gamagarite (Ba2FeV2O8(OH)): calculated and measured properties

Volume: calculated: r2SCAN+U 13.72 Å³/atom | experiment: 13.64 Å³/atom (293 K, diffraction)